| formula | symmetry | case | method | remark | result | observed |
|---|---|---|---|---|---|---|
| Co3Au3Sn2 | R-3m | - | GGA-PBEsol | - | net spin moment 0.44 Bohr magnetons per atom | - |
| NiSn2O5 | Cmcm | - | PBE+U | - | highest spin moment of any atom 1.800 Bohr magnetons | - |
| PbTa2O6 | Pnma | +0.8% uniaxial strain along [001] | GGA-PBEsol | - | electron effective mass 1.08 m_0 | - |
| nickeline (NiAs) | - | pressurized to 5 GPa | MACE-MPA-0 (machine-learned potential) | - | V/N 14.1 Å3/atom | NiAs (P63/mmc) at ambient pressure: volume 14.07 Å³/atom (diffraction) |
| cubic N1 Tc1 | No. 225 | - | PET-MAD-S 1.6 (machine-learned potential) | - | energy relative to the NiAs-type phase 433.9 meV atom⁻¹ | - |
| rhombohedral H3 Ru1 | No. 167 | - | revPBE | - | net spin moment 0.09 Bohr magnetons per atom | - |
| Ti3MoSi2C6 | C2 | +2% biaxial strain in the (001) plane | SevenNet-0 (machine-learned potential) | - | strain energy E_s 4.855 meV atom⁻¹; mean in-plane normal stress in the tension-positive convention 3.124 GPa | - |
| Nb2W3C2N3 | Pm | +1% biaxial strain in the (010) plane | TPSS | - | mean density of states in a window of roughly ±0.2 eV centred on E_F 0.171 states/eV per atom | - |
| trigonal Te | - | +3.6% [0001] uniaxial strain | r²SCAN | - | strain energy E_s 5.962 meV atom⁻¹; uniaxial stress (tension positive) 1.544 GPa | - |
| Ba5SnO6 | - | sheet, on the lattice of Pb5SnO6 | GGA-PBE | - | mean nearest-neighbour distance 2.317 Å; thickness excluding van der Waals radii 3.030 Å; ⟨d_NN⟩ (Ba site, 4-fold coordination) 2.448 Å | - |
| trigonal Ni1 Pd1 | No. 164 | ε_biax = -2% in the (0001) plane | MACE-MPA-0 (machine-learned potential) | - | V/N 13.1 Å3/atom | - |
| orthorhombic C1 Sn15 | No. 38 | - | GGA-PBE | - | mean density of states in a window of roughly ±0.4 eV centred on E_F 0.194 states/eV per atom | - |
| Pt1 Se2 | - | nanosheet, uniaxial strain ε_yy = +1.2%, y in-plane and ⊥ shortest lattice vector | GGA-PBE | doubtful | orientationally averaged effective hole mass (harmonic average) 4.525 m_0 | - |
| Na3AlP2 | C2/c | -4.5% biaxial strain in the (001) plane | r²SCAN | doubtful | strain energy E_s 16.84 meV atom⁻¹ | - |
| Cs3RbFe2O5 | C2/c | - | PBE+U | - | calculated E_CBM − E_VBM over the mesh k-points only (may exceed the true E_g, taken as 0 if below 0.1 eV) 2.59 eV | - |
| orthorhombic Hf1 Nb2 Si4 W1 | No. 47 | pressurized to 20 GPa | GGA-PBEsol | - | mean density of states in a window of roughly ±0.2 eV centred on E_F 0.471 states/eV per atom | - |
| CdZn2HgSe2Te2 | Cmm2 | - | r²SCAN | - | density ρ 6.186 g/cm3; mean nearest-neighbour distance 2.585 Å; lattice parameter a 8.587 Å; cell length b 8.689 Å; c-axis length 6.166 Å; ⟨d_NN⟩ (Hg site, 4-fold coordination) 2.751 Å | - |
| trigonal B2 N1 P1 | No. 156 | +1% [1-100] uniaxial strain | MACE-MPA-0 (machine-learned potential) | without LO-TO splitting | ω_max(Γ) 729 cm⁻¹ | - |
| monoclinic Ge3 Ni1 Pd3 Pt2 | No. 6 | - | AM05 | doubtful: it includes the strain energy of another functional's geometry | formation energy -0.47 eV/atom | - |
| VReSe4 | P-6m2 | at 1.5 GPa | rev-vdW-DF2 | - | calculated VBM–CBM gap 0.00 eV | - |
| h-BN | - | +0.8% [11-20] uniaxial strain | GGA-PBEsol | - | electron effective mass 0.52 m_0 | - |
| orthorhombic O3 Pb1 Zr1 | No. 38 | ε_biax = -2.4% in the (001) plane | HSEsol | - | calculated direct gap E_g,dir 3.916 eV | - |
| rhombohedral Pb4 Se5 Sn1 | No. 166 | ε_biax = -1% in the (0001) plane | GGA-PBEsol | - | lattice parameter a 4.250 Å; c-axis length 53.18 Å; density ρ 8.040 g/cm3; mean nearest-neighbour distance 3.019 Å; minimum first-shell distance around Se 2.977 Å; maximum distance from Se to its first-shell neighbors 3.045 Å | - |
| Ge1 O3 Ti1 | - | nanosheet | GGA-PBEsol | - | lattice parameter a 4.978 Å; mean nearest-neighbour distance 1.919 Å; thickness excluding van der Waals radii 4.063 Å | - |
| WSSe | - | sheet, +3.2% biaxial strain in its plane | GGA-PBEsol | doubtful | E_vac − E_VBM 5.14 eV | - |
| rhombohedral Ga1 In1 O3 | No. 155 | ε_biax = +1% in the (0001) plane | LDA | - | V/N 11.1 Å3/atom | unstrained Ga1 In1 O3 (P63/mmc): volume 11.42 Å³/atom (diffraction) |
| monoclinic C1 Si7 | No. 6 | - | WC | - | mean density of states in a window of roughly ±0.2 eV centred on E_F 0.076 states/eV per atom | - |
| monoclinic Ir1 Ni2 Pt1 Si4 | No. 6 | ε_biax = +1% in the (100) plane | GGA-PBE | - | maximum distance from Ir to its first-shell neighbors 2.893 Å; strain along the (100) plane normal -0.850 % | - |
| tetragonal Co1 Fe6 Mn1 | No. 123 | - | GGA-PBE | - | aggregate shear-wave velocity V_S 3.405 km/s; Debye temperature derived from elastic moduli 502.9 K | - |
| rhombohedral Ge1 O4 Zn3 | No. 160 | - | GGA-PBE | doubtful: the gap is so narrow that the bands may be inverted | orientationally averaged effective hole mass (harmonic average) 3.277 m_0 | - |
| monoclinic Cu2 In1 O4 Sc1 | No. 10 | - | GGA-PBEsol | doubtful | orientationally averaged effective hole mass (harmonic average) 3.482 m_0 | - |
| Fe3Co2Ni | P-3m1 | on the lattice of Fe3Co2Pd | optB86b-vdW | - | mean density of states in a window of roughly ±0.2 eV centred on E_F 1.276 states/eV per atom; DOS spin polarization near E_F -76.38 %; highest spin moment of any atom 2.775 Bohr magnetons | - |